Simulation summary

HSE06+D3 gives C₆H₅BrN₂ (space group No. 2) (at a pressure of 4 GPa) a theoretical minimum direct band gap of 2.883 eV.

PBE0 predicts that C20H18 (space group C2) (at 3 GPa) has a theoretical minimum direct band gap of 4.717 eV.

MS-B86bl gives Cl₆CsV (space group No. 166) a theoretical minimum direct band gap of 1.265 eV.

HSE06 predicts that CaGa₄O₇ (space group No. 15) (+2.4% uniaxial deformation along [100]) has a theoretical minimum direct band gap of 4.460 eV.

HSE06 predicts that Cd₅S₅SnTe (space group No. 156) (constrained to the Pb₅SnS₅Te lattice) has a theoretical minimum direct band gap of 1.548 eV.

PBEsol gives calcium metaniobate (CaNb₂O₆) (space group No. 123) a theoretical minimum direct band gap of 2.096 eV.

r2SCAN gives Sc4InB2N7 (space group R-3m) (at 4.5 GPa) a theoretical minimum direct band gap of 1.077 eV.

HSE06+D3 gives elemental nitrogen (N) (space group No. 194) ((0001) biaxial strain, ε = -1%) a theoretical minimum direct band gap of 9.301 eV. Experiment gives N2 (Pa-3) an optical gap of 8.5 eV (film, 6 K, VUV absorption).

PBEsol predicts that magnesium titanium trioxide perovskite (space group No. 62) has a theoretical minimum direct band gap of 2.443 eV. In experiments on MgTiO3 (geikielite, R-3), the band gap is 3.7 eV.

r2SCAN predicts that ordered Ti₀.₅Zr₀.₅O₂ (space group No. 12) (constrained to the TiWO₄ lattice) has a theoretical minimum direct band gap of 3.898 eV. When unstrained Ti0.5Zr0.5O2 (alloy, Pbcn) is measured, the band gap is 3.65 eV (diffuse reflectance at room temperature).

HSE06 gives Bi₂Ge₂S₅ (space group No. 164) (+2.4% biaxial strain in (0001), no Poisson relaxation) a theoretical minimum direct band gap of 1.167 eV and a 50th-percentile optical transition energy of 3.274 eV.

HSE06 predicts that Zr3Pt4As4 (space group I-42m) (on the lattice of Zr3Pt4Sb4) has a theoretical minimum direct band gap of 0.735 eV.

HSE06 predicts that CsRbBi2O5 (space group P1) has a theoretical minimum direct band gap of 2.254 eV.

HSE06 gives As₂BrClSr₄ (space group No. 2) (at a pressure of 6 GPa) a theoretical minimum direct band gap of 0.811 eV and a harmonic average of the effective mass of holes over crystal directions of 0.310 m_0.

PBEsol predicts that SnGeSi6 (space group I-4) (-1.2% biaxial strain in the (100) plane) has a theoretical minimum direct band gap of 0.322 eV.

B3PW91 predicts that Hg₂MgSTe₂ (space group No. 119) has a theoretical minimum direct band gap of 1.260 eV.

evGW0@r2SCAN gives CdO₆SiZn₃ (space group No. 160) a theoretical minimum direct band gap of 1.713 eV.

M06-2X predicts that Al₇As₆GaP₂ (space group No. 6) ((100) biaxial strain, ε = +1%) has a theoretical minimum direct band gap of 4.104 eV.

vdW-DF2 predicts that AgBr₅Mg₂ (space group No. 63) has a theoretical minimum direct band gap of 2.197 eV.

rVV10 gives C4H10N2O4 (space group P212121) (-1.5% biaxial strain in the (001) plane) a theoretical minimum direct band gap of 4.736 eV. Experimentally, unstrained C4H10N2O4 (P212121) has an optical gap of 5.1 eV (single crystal, UV-vis absorbance and diffuse reflectance edge).

GW (G0W0@PBE) gives Ge3Cl8 (space group F-43c) (at 6 GPa) a theoretical minimum direct band gap of 6.083 eV.

HSE06 gives AgLiSc₂Te₄ (space group No. 46) a theoretical minimum direct band gap of 1.101 eV.

HSE06+D3(BJ) predicts that C₆H₄ClNO (space group No. 4) (remark: doubtful: the cell isn't fully relaxed) has a theoretical minimum direct band gap of 2.556 eV and a harmonic average of the effective mass of holes over crystal directions of 6.159 m_0.

HSE06+D3 predicts that HP1-SiS2 (space group P21/c) (-1.2% uniaxial strain along [001]) has a theoretical minimum direct band gap of 4.527 eV, a harmonic average of the effective mass of holes over crystal directions of 1.482 m_0, a ΔE vs. the undeformed cell of 0.620 meV atom⁻¹ and a uniaxial normal stress (compression negative) of -0.637 GPa.